Pd3AgAuIn (P3m1) / SCAN (remark: doubtful: it includes the strain energy of another functional's geometry) / formation energy -0.34 eV per atom
InGaSe2 (indium gallium selenide) (#130) / PET-MAD-S 1.6 (machine-learned potential) (remark: doubtful: it includes the strain energy of another functional's geometry) / formation energy -0.61 eV per atom
Y5AlP6 (P-6m2) / r2SCAN meta-GGA (remark: doubtful: it includes the strain energy of another functional's geometry) / formation energy -1.33 eV per atom
GaScO3 (gallium scandium oxide) (#161) / DFT (PBE) / formation energy -2.64 eV per atom
InSbSeTe2 (#160) / r2SCAN+D3(BJ) (remark: doubtful: it includes the strain energy of another functional's geometry) / formation energy -0.32 eV per atom
TaSi3C2Ge2 (#156) / DFT (PBEsol) / formation energy 0.13 eV per atom
BaSrOS (#123) / DFT (PBE) / formation energy -2.18 eV per atom
La-Ga-Pb compound LaGaPb (#194) / DFT (PBE) / formation energy -0.45 eV per atom
Fe-Co-Pd compound Fe2CoPd (#47) / SevenNet-0 (machine-learned potential) (remark: doubtful: it relaxed to a cell whose proportions differ from the given one's by over 8%) / formation energy -0.02 eV per atom
GeZrBi2Br2, nanosheet / vdW-DF-cx (remark: doubtful: it includes the strain energy of another functional's geometry) / formation energy -0.38 eV per atom
Si8C7Ge (#6) / PBE+D3 (remark: doubtful: it includes the strain energy of another functional's geometry) / formation energy -0.02 eV per atom
MoReS4 (P-3m1) / rev-vdW-DF2 / formation energy -0.71 eV per atom
RuNiGeSi (#99) / LAK / formation energy -0.17 eV per atom
PbSnH8 (lead tin hydride) (#38) / PET-OMAD-S (machine-learned potential) (remark: doubtful: it includes the strain energy of another functional's geometry) / formation energy 0.16 eV per atom
NaLiAu2Se2 (sodium lithium gold selenide) (#99) / WC / formation energy -0.49 eV per atom
NaAu4Sb2 (sodium gold antimonide) (#166) / r2SCAN meta-GGA / formation energy -0.13 eV per atom
In3Ga3PAs5 (#25) / DFT-LDA (remark: doubtful: it includes the strain energy of another functional's geometry) / formation energy -0.24 eV per atom
monoclinic BaBiO3 (#12) / DFT (PBEsol) / formation energy -1.89 eV per atom
tetragonal PbTiO3 (P4mm) / DFT (PBE) / formation energy -2.34 eV per atom [experiment: formation enthalpy -2.468 eV/atom (single crystal, 298 K, Knudsen effusion mass spectrometry with DSC heat capacities)]
Ta-Nb-Co compound TaNb3Co8 (#160) / DFT (PBE) / formation energy -0.18 eV per atom
TaTiN2 (tantalum titanium nitride) (#44) / vdW-DF-cx / formation energy -1.52 eV per atom
Sn3SSe5 (#156) / rev-vdW-DF2 (remark: doubtful: it includes the strain energy of another functional's geometry) / formation energy -0.31 eV per atom
TiMo3N4 (titanium molybdenum nitride) (#10) / optB88-vdW (remark: doubtful: it includes the strain energy of another functional's geometry) / formation energy -0.91 eV per atom
LiNbS3 (lithium niobium sulfide) (#161) / SevenNet-0+D3(BJ) (machine-learned potential) / formation energy -1.03 eV per atom
A15 Ti3Hg (#223) / DFT (PBE) / formation energy -0.11 eV per atom
TiSnSi2O8 (P3) / DFT (PBE) / formation energy -2.46 eV per atom
In6Se7 (indium selenide) (#11) / r2SCAN meta-GGA (remark: doubtful: it includes the strain energy of another functional's geometry) / formation energy -0.63 eV per atom
In3Ga2AlP6 (indium gallium aluminum phosphide) (#5) / PET-OMat-S (machine-learned potential) / formation energy -0.34 eV per atom
Mg-Li-Bi compound MgLiBi (#216) / r2SCAN+D3(BJ) / formation energy -0.34 eV per atom
Ti2N2O (Cmc21) / PW91 (remark: doubtful: it includes the strain energy of another functional's geometry) / formation energy -1.90 eV per atom
Sc2Ru3Cu3C2 (P4mm) / PET-MAD-S 1.6 (machine-learned potential) / formation energy -0.11 eV per atom
Cs5AgSe3 (cesium silver selenide) (#189) / DFT-LDA (remark: doubtful: it includes the strain energy of another functional's geometry) / formation energy -0.85 eV per atom